Formula; Space group; Case; experiment; Method; Remark; Result
C5H13Cl3N2Zn; P21; -; -; rVV10; -; calculated smallest direct gap 4.866 eV
ZrNbGe; I4/mmm; -; -; MACE-MPA-0 (machine-learned potential); -; "elastic constant C44 90.29 GPa; Poisson's ratio (Hill average) 0.291"
Pd2CoNiSb8; P-1; -; -; HSE06; -; volume 21.3 Å³ per atom
ErLa2O4Cl; P4/mmm; -; -; PBEsol; "not the ground state; doubtful: a reported test of magnetic order or of stability may not show what is said of it"; net moment 0.38 μB per atom
UCoP2; I4/mmm; -; -; LDA; doubtful; volume 14.6 Å³ per atom
Sr2AlNbO6; Fm-3m; -; -; PET-OMat-S (machine-learned potential); -; volume 12.2 Å³ per atom
GdPd2P2; I4/mmm; -; -; r2SCAN; -; "density of states within about 0.2 eV of the Fermi level 0.255 states/eV per atom; spin polarisation near the Fermi level -2.65 %; largest spin moment on one atom 6.781 μB"
BaCa3Ge4O12; Pm; -; -; HSE06; -; calculated band gap 3.02 eV
La; Im-3m; 2 GPa; La (Fm-3m) at ambient pressure: volume 37.13 Å³/atom (diffraction); PET-OMat-S (machine-learned potential); -; volume 34.5 Å³ per atom
InAl3P2SbAs; Cm; (100) biaxial strain, ε = -1%; -; r2SCAN; -; "hole mass (harmonic mean over directions) 0.260 m_e; energy relative to the unstrained cell 2.473 meV/atom; mean in-plane stress, positive in tension -1.641 GPa"
ZrIrGa5; P4/mmm; +2% biaxial strain in the (001) plane, other dimensions held; -; r2SCAN; doubtful; energy relative to the unstrained cell 10.63 meV/atom
CaFeSb2O6; R3; -; -; OFR2; -; largest spin moment on one atom 3.602 μB
Sc2GeO4; Fd-3m; 4 GPa; -; HSE06; -; volume 12.8 Å³ per atom
TaPt6Ga; P4/mmm; -; -; PBEsol; -; "density of states within about 0.2 eV of the Fermi level 0.211 states/eV per atom; shear modulus (Hill average) 99.57 GPa; Young's modulus (Hill average) 265.1 GPa; elastic constant C11 370.0 GPa; elastic constant C12 212.8 GPa; elastic constant C13 207.8 GPa"
Mn2CrSnS6; R3; -; -; PBEsol; -; energy of formation -0.55 eV per atom
Ta3W2Nb3; Imm2; in the unit cell of Ta3W2Mo3; -; r2SCAN; -; density of states within about 0.2 eV of the Fermi level 0.955 states/eV per atom
MoWIr6Ge8; R3; -; -; MACE-MPA-0 (machine-learned potential); -; lowest optical phonon at the zone centre (negative if imaginary) 32.78 cm⁻¹
C10H10Cl2ZnN6O2; P-1; -; -; r2SCAN+D3(BJ)-ATM; -; energy of formation -0.33 eV per atom
montroydite (HgO); -; (010) biaxial strain, ε = -1.6%; unstrained HgO (Pnma): band gap 2.2 eV (at an unstated temperature); HSE06+D3; -; calculated band gap 2.72 eV
B6P3AsSb2; P3m1; -; -; PBEsol; -; bulk modulus 136 GPa
Ti3NbAl12; Im-3m; -; -; r2SCAN; -; "reflectance at 589 nm 46.48 %; refractive index at 589 nm 3.059; extinction coefficient at 589 nm 2.527; refractive index at 193 nm 1.399; extinction coefficient at 193 nm 3.265"
MoRh6Ga; P4/mmm; -; -; r2SCAN; -; volume 13.9 Å³ per atom
NaAc2RuSe6; Fm-3m; -; -; PBEsol; not the ground state; energy of formation -0.94 eV per atom
MoPt2Cd; P4/mmm; in the unit cell of CrPt2Cd; -; r2SCAN; -; "mean distance to the nearest neighbour 2.748 Å; mean distance from the Mo site to its 12 nearest neighbours 2.759 Å"
LaMnPtGe2; I-4m2; -3% biaxial strain in the (001) plane, other dimensions held; -; r2SCAN; -; net moment 0.00 μB per atom
PtCo2; Fd-3m; parallel magnetic moments; -; PBEsol+SOC; -; "density of states within about 0.2 eV of the Fermi level 1.410 states/eV per atom; largest spin moment on one atom 1.737 μB; largest orbital moment on one atom, in size 0.102 μB"
YCu2BiO2Se2; Cmm2; 5 GPa; -; r2SCAN; -; volume 16.0 Å³ per atom
ScAl2BN4; P2/m; in the unit cell of GaAl2BN4; -; HSE06; -; calculated band gap 2.72 eV
PbGe2Cl6; C2/m; -2% uniaxial strain along [100]; -; LMBJ; -; mean electron mass 0.68 electron masses
LaOH; F-43m; -; -; PBEsol; -; "lattice constant a 5.616 Å; density 5.846 g/cm³; mean distance to the nearest neighbour 2.432 Å"
W2ReSSe5; Cm; under biaxial strain of +3% in the (001) plane, other dimensions fixed; -; LDA; -; calculated band gap 0.00 eV
Ru2Si3; P-4c2; in the unit cell of Pt2Si3; -; r2SCAN; -; "mean distance to the nearest neighbour 2.432 Å; mean distance from the Ru site to its first shell of neighbours 2.580 Å"